Calculated properties

WTa3C4 [No. 38] by r2SCAN meta-GGA (remark: without LO-TO splitting) -> highest Γ-point phonon frequency 732 cm^-1
rock salt VC [No. 225], shear strain of +3.38% between the [110] and [001] directions by HSE06 hybrid DFT (remark: without LO-TO splitting) -> highest Γ-point phonon frequency 561 cm^-1
ZrTaFe2 [No. 123], with the lattice vectors of ZrTaRu2 by SevenNet-0 (machine-learned potential) (remark: without LO-TO splitting) -> highest Γ-point phonon frequency 152 cm^-1
MgZn3Se4 [R3m] by PET-MAD-S 1.6 (machine-learned potential) (remark: without LO-TO splitting) -> highest Γ-point phonon frequency 326 cm^-1
MoBr6 [No. 162], at 4.5 GPa by DFT-LDA (remark: without LO-TO splitting) -> highest Γ-point phonon frequency 254 cm^-1
FeSb2 [No. 140] by HSEsol (remark: without LO-TO splitting) -> highest Γ-point phonon frequency 171 cm^-1 [observed: FeSb2 (orthorhombic Pnnm): highest zone-centre phonon = 269.1 cm⁻¹ (single crystal, 295 K, infrared reflectance)]
SrCa2As2 [No. 164], +2.4% biaxial strain parallel to (0001), zero out-of-plane strain by DFT (PBEsol) (remark: without LO-TO splitting) -> highest Γ-point phonon frequency 198 cm^-1
VCo [No. 221] by HSE06 hybrid DFT (remark: without LO-TO splitting) -> highest Γ-point phonon frequency 263 cm^-1
CaScCu2Ga2 [No. 164] by r2SCAN meta-GGA (remark: without LO-TO splitting) -> highest Γ-point phonon frequency 249 cm^-1
NbWV2Si4 [No. 25] by PET-MAD-S 1.6 (machine-learned potential) (remark: doubtful: it relaxed to a cell whose proportions differ from the given one's by over 8%; without LO-TO splitting) -> highest Γ-point phonon frequency 425 cm^-1
Cd2Zn2S3Se [No. 160] by DFT (PBEsol) (remark: without LO-TO splitting) -> highest Γ-point phonon frequency 326 cm^-1
Cs2PbCl4Br2 [No. 139] by PET-MAD-S 1.6 (machine-learned potential) (remark: without LO-TO splitting) -> highest Γ-point phonon frequency 252 cm^-1